{"compound": "monoclinic Bi2AgS3Br", "space_group": "P21/m", "system": "+1.2% uniaxial strain along [100]", "method": "SevenNet-0 (machine-learned potential)", "average volume per atom [Å³/atom]": 25}
{"compound": "orthorhombic tantalum(V) oxide", "space_group": "Cmmm", "system": "+1% biaxial strain in the (001) plane", "method": "PET-OMat-S+D3(BJ) (machine-learned potential)", "average volume per atom [Å³/atom]": 14, "experiment": "unstrained Ta2O5 (Pmmm): volume = 12.73 Å³/atom (diffraction)"}
{"compound": "cubic AlPdHf", "space_group": "F-43m", "method": "PET-OMat-S (machine-learned potential)", "average volume per atom [Å³/atom]": 20}
{"compound": "rhombohedral AlGaPSb", "space_group": "R3m", "system": "-3% biaxial strain in the (10-10) plane", "method": "PBEsol", "average volume per atom [Å³/atom]": 23}
{"compound": "rhombohedral AlGa2InO6", "space_group": "R3", "system": "+0.75% biaxial strain in the (0001) plane", "method": "MACE-MPA-0 (machine-learned potential)", "average volume per atom [Å³/atom]": 10}
{"compound": "W2Mo2S7Se", "space_group": "P3m1", "system": "-1.5% biaxial strain in the (0001) plane", "method": "MACE-MPA-0+D3(BJ) (machine-learned potential)", "average volume per atom [Å³/atom]": 18}
{"compound": "HfNbV2O8", "space_group": "P2", "method": "PBE", "average volume per atom [Å³/atom]": 13}
{"compound": "monoclinic V4CsO8", "space_group": "Cm", "method": "PBE+U", "average volume per atom [Å³/atom]": 12}